We ran DFT-r2SCAN on Mg16Cr7SbN24 in Pm and found that its atomic volume is 12.0 A^3/atom.
When MgAg3Au2 in R32 is calculated with DFT-r2SCAN, the atomic volume is 17.4 A^3/atom.
We ran r2SCAN+rVV10 on tetradymite (Bi2Te2S) in R-3m and found that its atomic volume is 31.9 A^3/atom. Experiment gives it a volume of 32.29 Å³/atom (diffraction).
When rock-salt NbO in Fm-3m (ISPIN = 1) is calculated with DFT-r2SCAN, the atomic volume is 11.0 A^3/atom. Experiment gives NbO (Pm-3m) a volume of 12.44 Å³/atom (diffraction).
When wurtzite-stannite Ag2HgGeS4 is calculated with DFT-r2SCAN, the atomic volume is 23.1 A^3/atom.
When Y4RhAg in F-43m is calculated with DFT-r2SCAN, the atomic volume is 25.6 A^3/atom.
When Cu8TiSn3S12 in P1 is calculated with B3LYP, the atomic volume is 21.1 A^3/atom.
When In2GeSe in I-42d is calculated with DFT-r2SCAN, the atomic volume is 29.6 A^3/atom.
We ran r2SCAN+rVV10 on La2Bi in I4/mmm and found that its atomic volume is 33.9 A^3/atom.
When Sc7GaAl24N32 in Cmm2 is calculated with r2SCANh, the atomic volume is 11.3 A^3/atom.
When Li2ZrBr6 in P-31m is calculated with r2SCAN+rVV10, the atomic volume is 26.6 A^3/atom.
We ran r2SCAN+rVV10 on InSiTe3 in R-3 and found that its atomic volume is 31.4 A^3/atom.
We ran r2SCAN+rVV10 on Ba5Si8O21 in C2/c and found that its atomic volume is 15.4 A^3/atom. Experimentally, Ba5Si8O21 (C2/c) has a volume of 15.52 Å³/atom (diffraction).
When full-Heusler Ni2ZrGa is calculated with DFT-PBEsol, the atomic volume is 13.7 A^3/atom. In experiments on Ni2ZrGa (Fm-3m), the volume is 14.21 Å³/atom (diffraction).
When columbite-type MgV2O6 in Pbcn is calculated with SCAN, the atomic volume is 10.0 A^3/atom. In experiments on MgV2O6 (C2/m), the volume is 11.28 Å³/atom (diffraction).
When CrHfTe4 in P2/m is calculated with r2SCAN+rVV10, the atomic volume is 28.5 A^3/atom.